carborundum (SiC) in Imm2 (-1.5% biaxial strain in the (001) plane) was studied in PBEsol (remark: without LO-TO splitting), where its maximum zone-center phonon frequency (no LO-TO splitting) equals 952 cm^-1. Measurements on unstrained SiC (3-layer polytype, F-43m) find a highest zone-centre phonon of 795 cm⁻¹ (Raman).
Within HSE06, Li3ReO4 in I-42m (at 5 GPa) is found to have a volume per atom of 10.1 Å3/atom.